Calculated properties

SnSSe (space group P3m1) | PBE+D3(BJ) | a-axis length 3.754 Å | unit-cell parameter c 17.73 Å | calculated density 5.289 g/cm^3 | average nearest-neighbor distance ⟨dNN⟩ 2.652 Å
HfMoO5 (space group Pmn21) | PBE | a-axis length 3.857 Å | lattice constant b 3.969 Å | unit-cell parameter c 13.26 Å | calculated density 5.799 g/cm^3 | average nearest-neighbor distance ⟨dNN⟩ 1.890 Å | shortest Mo–neighbor distance in the first coordination shell 1.726 Å
Hf2Ti2VN5 (space group I4/mmm) | PBEsol | a-axis length 3.064 Å | unit-cell parameter c 21.55 Å | calculated density 9.421 g/cm^3 | average nearest-neighbor distance ⟨dNN⟩ 2.073 Å | shortest Ti–neighbor distance in the first coordination shell 1.985 Å | first-shell Ti bond distance (max.) 2.266 Å
Na2Zn3Te4 (space group P-43m) | LDA | a-axis length 6.346 Å | calculated density 4.889 g/cm^3 | average nearest-neighbor distance ⟨dNN⟩ 2.732 Å | shortest Na–neighbor distance in the first coordination shell 2.720 Å | first-shell Na bond distance (max.) 2.776 Å
Ti3V2C2N3 (space group R3m) | LDA | a-axis length 2.938 Å | unit-cell parameter c 35.88 Å | calculated density 5.787 g/cm^3 | average nearest-neighbor distance ⟨dNN⟩ 2.062 Å | shortest N–neighbor distance in the first coordination shell 2.055 Å | first-shell N bond distance (max.) 2.116 Å
Cr2Sb2Fe2O9 (space group P21/c) | PBE+U | a-axis length 6.063 Å | lattice constant b 8.317 Å | unit-cell parameter c 8.138 Å | β (conventional cell) 90.10 °
theta-Ni2Si (space group P63/mmc), at p = 6 GPa | r²SCAN | a-axis length 3.844 Å | unit-cell parameter c 4.875 Å | calculated density 7.746 g/cm^3 | average nearest-neighbor distance ⟨dNN⟩ 2.292 Å; vs measured: Ni2Si (θ (Ni2In type), P63/mmc) at ambient pressure: a = 3.805, c = 4.89 Å; Ni2Si (θ, hexagonal, high-temperature, P63/mmc) at ambient pressure: density = 7.91 g/cm³
HFeO2 (space group Pmn21), +1.6% isotropic strain within the (001) plane | PBEsol | a-axis length 2.822 Å | lattice constant b 4.270 Å | unit-cell parameter c 4.646 Å | calculated density 5.270 g/cm^3 | average nearest-neighbor distance ⟨dNN⟩ 1.358 Å | out-of-plane strain normal to (001) -1.017 %; vs measured: unstrained HFeO2 (goethite, Pnma): density = 4.37 g/cm³ (from specific gravity)
Ga2AlP2Sb (space group Imm2), -1.5% isotropic strain within the (001) plane | PBEsol | a-axis length 3.950 Å | lattice constant b 3.952 Å | unit-cell parameter c 17.26 Å | calculated density 4.314 g/cm^3 | average nearest-neighbor distance ⟨dNN⟩ 2.411 Å | shortest Ga–neighbor distance in the first coordination shell 2.377 Å
Er3NiGaS7 (space group P63) | PBE | a-axis length 9.491 Å | unit-cell parameter c 6.154 Å
SiSe2 (space group Ibam), under uniaxial strain of -1.2% in the [001] direction | PBE+D3(BJ) (remark: doubtful) | a-axis length 5.801 Å | lattice constant b 9.533 Å; vs measured: SiSe2 (Ibam): a = 5.76, b = 6.03, c = 9.76 Å (diffraction, on the paper's own axes)
GaAlN2 (space group P3m1) | PBE | a-axis length 3.172 Å | unit-cell parameter c 20.56 Å | calculated density 4.624 g/cm^3 | average nearest-neighbor distance ⟨dNN⟩ 1.923 Å
Na2LiSc3S6 (space group P2/m), at p = 20 GPa | PBE | a-axis length 6.048 Å | lattice constant b 3.543 Å | unit-cell parameter c 8.619 Å | calculated density 3.419 g/cm^3 | average nearest-neighbor distance ⟨dNN⟩ 2.429 Å | shortest Li–neighbor distance in the first coordination shell 2.349 Å
GeSiO4 (space group Pmn21), +2.4% biaxial strain in the (001) plane | PBEsol | a-axis length 2.849 Å | lattice constant b 8.864 Å | unit-cell parameter c 4.205 Å | calculated density 5.151 g/cm^3 | average nearest-neighbor distance ⟨dNN⟩ 1.827 Å | shortest Ge–neighbor distance in the first coordination shell 1.869 Å
LaYAl2O6 (space group I-42m), +0.8% isotropic strain within the (001) plane | PBEsol | a-axis length 5.299 Å | unit-cell parameter c 7.496 Å | calculated density 5.960 g/cm^3 | average nearest-neighbor distance ⟨dNN⟩ 1.995 Å | shortest Y–neighbor distance in the first coordination shell 2.330 Å | first-shell Y bond distance (max.) 2.650 Å
SnGeSi12 (space group R3m), +1.5% biaxial strain in the (0001) plane | PBEsol | a-axis length 3.960 Å | unit-cell parameter c 66.72 Å | calculated density 2.904 g/cm^3 | average nearest-neighbor distance ⟨dNN⟩ 2.374 Å | shortest Sn–neighbor distance in the first coordination shell 2.509 Å | first-shell Sn bond distance (max.) 2.588 Å
InGaAlN3 (space group P3m1), under uniaxial strain of +3.6% in the [0001] direction | PBEsol | a-axis length 3.242 Å | unit-cell parameter c 16.65 Å | calculated density 5.557 g/cm^3 | average nearest-neighbor distance ⟨dNN⟩ 1.986 Å | shortest N–neighbor distance in the first coordination shell 1.900 Å | first-shell N bond distance (max.) 2.219 Å
Mg3Se2Te (space group P3m1), -0.75% isotropic strain within the (0001) plane | PBEsol | a-axis length 4.298 Å | unit-cell parameter c 21.12 Å | calculated density 3.522 g/cm^3 | average nearest-neighbor distance ⟨dNN⟩ 2.600 Å | shortest Mg–neighbor distance in the first coordination shell 2.571 Å | first-shell Mg bond distance (max.) 2.789 Å
Ba2CoWS6 (space group Fm-3m), at p = 8 GPa | PBE | a-axis length 9.238 Å | calculated density 5.980 g/cm^3 | average nearest-neighbor distance ⟨dNN⟩ 2.478 Å | ⟨d⟩ from the Ba site to its 12 NNs 3.266 Å
La2Mn3Ag9 (space group C222) | PBE | a-axis length 5.408 Å | lattice constant b 10.20 Å | unit-cell parameter c 10.19 Å
Na9Ga4 (space group Cmcm), -4.5% isotropic strain within the (001) plane | r²SCAN | a-axis length 5.100 Å | lattice constant b 8.837 Å | unit-cell parameter c 27.71 Å | calculated density 2.584 g/cm^3 | average nearest-neighbor distance ⟨dNN⟩ 2.889 Å | shortest Ga–neighbor distance in the first coordination shell 2.406 Å
orthorhombic NiSi (space group Pnma) | PBEsol | a-axis length 5.135 Å | lattice constant b 3.317 Å | unit-cell parameter c 5.547 Å | calculated density 6.100 g/cm^3 | average nearest-neighbor distance ⟨dNN⟩ 2.265 Å; vs measured: a = 5.178, b = 3.331 Å (orthorhombic Pnma, Pnma setting, powder XRD, on the paper's own axes), density = 5.86 g/cm³ (B31 (MnP type))
Pd3Cu3Sb2 (space group R-3m), at 4 GPa | r²SCAN | a-axis length 4.386 Å | unit-cell parameter c 21.69 Å | calculated density 10.39 g/cm^3 | average nearest-neighbor distance ⟨dNN⟩ 2.660 Å | ⟨d⟩ from the Sb site to its 14 NNs 2.874 Å
Ba2TiTaO6 (space group P4/mmm) | PBEsol | a-axis length 4.033 Å | unit-cell parameter c 8.074 Å | calculated density 7.581 g/cm^3 | average nearest-neighbor distance ⟨dNN⟩ 2.165 Å | shortest O–neighbor distance in the first coordination shell 2.002 Å | first-shell O bond distance (max.) 2.034 Å
SnMoSe4 (space group P-6m2) | rVV10 | a-axis length 3.595 Å | unit-cell parameter c 12.82 Å | calculated density 6.141 g/cm^3 | average nearest-neighbor distance ⟨dNN⟩ 2.690 Å
In2VPO8 (space group Amm2), +3.6% isotropic strain within the (001) plane | r²SCAN | a-axis length 6.988 Å | lattice constant b 5.746 Å | unit-cell parameter c 7.994 Å | calculated density 4.548 g/cm^3 | average nearest-neighbor distance ⟨dNN⟩ 1.702 Å | shortest In–neighbor distance in the first coordination shell 2.069 Å
Pb2HfTiO6 (space group Pmm2) | PBEsol | a-axis length 4.019 Å | lattice constant b 7.937 Å | unit-cell parameter c 4.195 Å | calculated density 9.143 g/cm^3 | average nearest-neighbor distance ⟨dNN⟩ 2.039 Å | shortest Pb nearest-neighbor distance 2.479 Å
Ru4Ge3C (space group R3), +1.5% uniaxial strain along [0001] | PBE | a-axis length 7.047 Å | unit-cell parameter c 7.825 Å | calculated density 9.388 g/cm^3 | average nearest-neighbor distance ⟨dNN⟩ 2.198 Å | shortest C–neighbor distance in the first coordination shell 2.052 Å | first-shell C bond distance (max.) 2.148 Å
As2S3, sheet, +1% uniaxial strain in its plane, at right angles to a shortest lattice vector | PBEsol | a-axis length 4.081 Å | lattice constant b 11.51 Å | average nearest-neighbor distance ⟨dNN⟩ 2.271 Å | geometric thickness (center to center of the outermost atoms) 2.697 Å | shortest S–neighbor distance in the first coordination shell 2.259 Å | first-shell S bond distance (max.) 2.316 Å
Y3InN4 (space group C2/m), C2/m-type order, 42% pairs of dissimilar atoms | r²SCAN | a-axis length 11.29 Å | lattice constant b 3.435 Å | unit-cell parameter c 5.936 Å | calculated density 6.400 g/cm^3 | average nearest-neighbor distance ⟨dNN⟩ 2.410 Å
BaSrHf2O6 (space group I-42m), +2% isotropic strain within the (110) plane | PBE | a-axis length 5.898 Å | unit-cell parameter c 8.568 Å | calculated density 7.557 g/cm^3 | average nearest-neighbor distance ⟨dNN⟩ 2.239 Å | shortest Hf–neighbor distance in the first coordination shell 2.083 Å | first-shell Hf bond distance (max.) 2.156 Å
MgSnPbBr6 (space group P312), at p = 8 GPa | PBEsol | a-axis length 6.652 Å | unit-cell parameter c 6.172 Å | calculated density 5.825 g/cm^3 | average nearest-neighbor distance ⟨dNN⟩ 2.611 Å | shortest Pb–neighbor distance in the first coordination shell 2.875 Å | first-shell Pb bond distance (max.) 2.875 Å